When MoP2 (molybdenum diphosphide) (Cmc21) (uniaxially strained by +0.75% along [100]) is calculated with vdW-DF-cx, the calculated E_gap is 0.00 eV. In experiments on unstrained MoP2 (orthorhombic Cmc21), the band gap is 0 eV (metallic, no gap). When MgZnV2O6 (Amm2) (↑↑↓ spin order) is calculated with GAM, the calculated E_gap is 1.02 eV. When SrP (P63/mmc) (started as NiAs type) is calculated with DFT-PBEsol, the near-Fermi-level density of states (DOS, window half-width ≈ 0.2 eV) is 1.068 states/eV per atom, the Fermi velocity averaged over the Fermi surface is 3.262 10⁵ m/s and the structural energy difference relative to the C2/m form is 272.8 meV atom⁻¹. We ran DFT-PBEsol on AgInS2 (AIS) (Pmn21) and found that its mean atomic volume is 24.1 Å3/atom. In experiments on AgInS2 (R-3m), the volume is 19.76 Å³/atom (diffraction).